Simulation summary

trigonal In4Pb intermetallic in #164 / PET-MAD-S 1.6 (machine-learned potential) / ΔHf 0.0 eV atom⁻¹ [measured: In0.8Pb0.2 (alloy, I4/mmm): formation enthalpy = 0.7949 kJ/mol, or 0.008239 eV/atom (315 K, liquid tin solution calorimetry)]
tetragonal Ag1 Co2 Sb1 Te4 in #121 / DFT (r2SCAN) (remark: doubtful: two programs disagree under PBEsol) / ΔHf 0.2 eV atom⁻¹
BeSn2HgSe4 in P2/m / DFT (PBEsol) / ΔHf -0.2 eV atom⁻¹
trigonal ordered W0.5Mo0.5Se0.75Te1.25 in #156 / rVV10 (remark: doubtful: it includes the strain energy of another functional's geometry) / ΔHf -0.2 eV atom⁻¹
WAlO4 in Cmmm / BEEF-vdW / ΔHf -2.5 eV atom⁻¹
trigonal ordered Hf1.5Ti0.5CS in #164 / DFT (PBEsol) / ΔHf -1.4 eV atom⁻¹
orthorhombic ordered Y2Te0.75Se0.25 in #38 / mBEEF (remark: doubtful: it includes the strain energy of another functional's geometry) / ΔHf -0.9 eV atom⁻¹
orthorhombic ordered CdSe0.4Te0.6 in #71 / DFT (PBEsol) / ΔHf -0.3 eV atom⁻¹